{"formula": "monoclinic C38H22", "sg": "P21/c, monoclinic", "xc": "HSE06+D3", "lattice constant a [Å]": 11.78, "lattice constant b [Å]": 5.894, "lattice constant c [Å]": 18.32, "density [g/cm³]": 1.258, "mean distance to the nearest neighbour [Å]": 1.156, "β of the conventional cell [°]": 96.42, "experiment": "a = 11.787, b = 5.957, c = 18.334 Å (single crystal, 173 K, single-crystal X-ray diffraction, on the paper's own axes)"}